Formula	Space group	Case	Method	Volume per atom [Å³ per atom]	experimental value
TiMo2B4	Immm	-	LAK	9.7	-
WSi	P213	-	MS1	14.2	-
Sr2CaInN	P4/mmm	-	DFT-PBEsol	26.8	-
RbKCdS2	I-4m2	-	PET-OMat-S (machine-learned potential)	32.1	-
AlB4N3P2	R3m	-1% biaxial strain parallel to (0001)	DFT-PBEsol	8.9	-
Zn3TeO2	Cmc21	-	PET-MAD-S 1.6 (machine-learned potential)	15.8	-
ordered AlP0.4As0.6	I-4m2	-	DFT-PBEsol	21.9	-
MoP	P-6m2	-	DFT-PBEsol	14.1	volume = 14.35 Å³/atom (diffraction)
ScHfO	P4/nmm	-	optB86b-vdW	14.7	-
ordered Sn0.5Ge2.5N4	F-43m	+1.6% biaxial strain parallel to (001)	DFT-PBEsol	10.7	-
ScV5	Cmmm	-	DFT-HSE06	14.7	-
In3Al2PSb4	R3m	-	r²SCAN+SOC	30.8	-
Ba2InAuAs2	P-6m2	-	DFT-PBEsol	28.6	-
Ca2SnO4	Pbam	-	HISS	12.8	volume = 13.02 Å³/atom (diffraction)
RhCu2Al3	P-3m1	-	r²SCAN+SOC	13.0	-
CaAs2	P21/m	-	DFT-r2SCAN	23.2	-
Al2AsSbO8	Cmmm	-	DFT-HSE06	9.5	-
WP2	Cmc21	+1% biaxial strain parallel to (001)	MS-B86bl	14.8	unstrained WP2 (Cmc21): volume = 14.64 Å³/atom (diffraction)
MgZn3S2Se2	R3m	-0.5% uniaxial strain parallel to [0001]	DFT-PBEsol	21.5	-
NaCaAsO4	I-4	-	DFT-r2SCAN	17.5	NaCaAsO4 (Pnma): volume = 14.32 Å³/atom (173 K, diffraction)
Rb2SrPb2Se4	C2/m	-	DFT-r2SCAN	35.0	-
NiAl2	Cmcm	-	DFT (LDA)	12.8	-
RhAsSe	P213	+0.75% biaxial strain parallel to (111)	DFT-PBEsol	17.4	-
SrAgGe3	I4mm	-	DFT-PBEsol	21.4	-
Ta5W	P4/mmm	-	PET-OMat-S (machine-learned potential)	17.9	-
alpha-Ti	P63/mmc	+2.4% biaxial strain in the (10-10) plane	vdW-DF	18.3	unstrained Ti (P63/mmc): volume = 17.66 Å³/atom (diffraction)
Ba2V3O9	P21	+0.75% uniaxial strain along [001]	PET-OMat-S (machine-learned potential)	16.0	unstrained Ba2V3O9 (P21): volume = 14.70 Å³/atom (diffraction)
Mg6RuIn2	P-62m	-	MS1	20.9	-
NaGaSnO4	I-4	-	DFT-PBEsol	16.0	-
MgHf2Au3	P4/mmm	-	mBEEF	18.1	-
sphalerite-type CdTe	-	+1% biaxial strain parallel to (110)	DFT (LDA)	33.9	unstrained CdTe (F-43m): volume = 34.01 Å³/atom (diffraction)
Sn2SiGeSe8	P-1	-	r²SCAN+D3(BJ)	24.3	-